Computed values

Task: estimate the LDA result for a sheet of Sb2Te3 [Pnma] (number of layers: 1).
Answer: electron affinity 4.3 eV

Task: estimate the LDA result for Ba2SrCaTi4O12 [I4/mmm] (remark: doubtful).
Answer: hole mass (harmonic mean over directions) 1.145 m_e

Task: estimate the PBE+D3(BJ) result for an Au dopant on a Mg site (AuMg) (next to 6 Br) in ordered MgBr1.5I0.5 [P3m1] (substituted fraction x = 1/8).
Answer: lattice constant a 3.909 Å, mean distance from the doped site to its 6 nearest neighbours 2.773 Å and change in volume per atom 0.204 %

Q: What does HSE06@PBE give for a sheet of AlOCl [Pmmn] (layer count 3)?
A: The ionization potential is 8.9 eV.

Q: What does EAM (force field) give for the (100) surface of TaPt3 [Pmmn] (d_slab = 9.1 Å)?
A: The surface energy is 1.8 J/m².

Q: What does PBE give for the (110) surface of ordered Nb0.5Ta0.5C [P4/mmm] (d_slab = 9.0 Å)?
A: The surface energy is 1.5 J/m².

Task: estimate the PBEsol result for the (001) surface of NbS2 [P42/mnm] (6.6 Å film).
Answer: work function 5.2 eV

Task: estimate the LDA (VWN) result for TiVS4 [P2/m].
Answer: density of states within about 0.2 eV of the Fermi level 0.591 states/eV per atom

Task: estimate the PBEsol result for AgInFe4O8 [I-4m2].
Answer: lattice constant a 6.003 Å and lattice constant c 8.875 Å

Task: estimate the PBEsol result for the (010) surface of ordered CoP0.5As0.5 [Pmn21] (d_slab = 5.2 Å).
Answer: work function 4.9 eV

Q: What does LDA give for α-CuV2O6?
A: The volume is 10 Å³ per atom.

Q: What does PBE+D3(BJ) give for NbOBrI [C2]?
A: The theoretical band gap is 0.8 eV.

Task: estimate the PBEsol result for CdSnPAs [R3m].
Answer: lattice constant a 4.247 Å and lattice constant c 20.61 Å

Q: What does SevenNet-0 (machine-learned potential) give for AuAg [P-6m2]?
A: The formation energy is 0.0 eV per atom.
Experiment gives Ag0.5Au0.5 (alloy, Fm-3m) a formation enthalpy of -0.95 kcal/mol (solid solution).

Q: What does LDA give for AgP2BiSe6 [P21]?
A: The volume is 26 Å³ per atom.
In experiments on AgP2BiSe6 (R-3), the volume is 25.30 Å³/atom (293 K, diffraction).

Q: What does r2SCAN give for Sn substituting for As (site 1 of 4) in Al8As7Sb [C2] (7.14% Sn)?
A: The lattice constant a is 12.93 Å, the lattice constant b is 5.817 Å, the lattice constant c is 11.51 Å, the mean distance from the doped site to its 4 nearest neighbours is 2.632 Å and the change in volume per atom is 1.797 %.

Q: What does HSE06@PBE give for the neutral Se vacancy (VSe) (next to 3 Cd and 1 Zn) in ZnCd2Se2Te [P3m1] (24-atom supercell)?
A: The theoretical widest gap near the Fermi level is 1.734 eV and the theoretical gap between filled and empty levels is 1.734 eV.

Q: What does PET-MAD-S 1.6 (machine-learned potential) give for WGeSi [P4/nmm]?
A: The lowest optical phonon at the zone centre (negative if imaginary) is 117.2 cm⁻¹.

Q: What does PET-OMat-S (machine-learned potential) give for the (110) surface of cubic GaSb (d_slab = 17.6 Å)?
A: The surface energy is 0.4 J/m².

Q: What does LDA give for LiMg3 [Fm-3m]?
A: The bulk modulus is 34 GPa.

Task: estimate the LDA result for the neutral Ga vacancy (VGa) (site 4 of 5) in Ga5AlAs4Sb2 [P1] (24-atom simulation cell, with respect to the elemental phases) (remark: doubtful).
Answer: formation energy 3.0 eV

Q: What does PBE give for the (100) surface of PdPt [P4/nmm] (d_slab = 4.1 Å)?
A: The density of states within about 0.2 eV of the Fermi level is 2.462 states/eV per atom.

Q: What does PET-MAD-S 1.6 (machine-learned potential) give for a neutral C interstitial in Zr2CN [P4/nmm] (32-atom cell, from the pure elements)?
A: The formation energy is 4.0 eV.

Q: What does PBEsol give for a neutral B interstitial in FeB-type TiSi [Pnma] (32-atom cell)?
A: The density of states within about 0.4 eV of the Fermi level is 0.421 states/eV per atom.

Task: estimate the PET-OMAD-S (machine-learned potential) result for the neutral Sn vacancy (VSn) in cubic Mg2Sn (24-atom cell, Mg-rich growth conditions).
Answer: formation energy 1.5 eV

Q: What does rigid-ion Morse (force field) give for Ba2TiSnO6 [Fm-3m]?
A: The bulk modulus is 159 GPa.

Task: estimate the PBEsol result for Mg2Cu3Si [P63/mmc].
Answer: formation energy -0.3 eV per atom

Task: estimate the PBEsol result for a Co dopant on a Ga site (CoGa) in GaAlO3 [R32] (25% Co-doped).
Answer: lattice constant a 4.861 Å, lattice constant c 13.16 Å, mean distance from the doped site to its 6 nearest neighbours 1.929 Å and change in volume per atom -1.840 %

Task: estimate the PBEsol result for a neutral N interstitial (N_i) in Cs2CuF6 [Fm-3m] (36-atom supercell).
Answer: spin polarisation near the Fermi level 5.59 %, net spin moment of the cell 2.276 μB and largest spin moment on one atom 0.799 μB

Task: estimate the LDA result for a Cl dopant on an O site (ClO) in LaOH [P4/nmm] (substituted fraction x = 1/8) (remark: doubtful: it includes the strain energy of another functional's geometry).
Answer: substitution energy 3.7 eV

Task: estimate the EAM (force field) result for the (110) surface of NiAg [Pm-3m] (d_slab = 12.7 Å).
Answer: surface energy 1.1 J/m²

Q: What does r2SCAN give for VNb2N3 [P-62m]?
A: The volume is 10 Å³ per atom.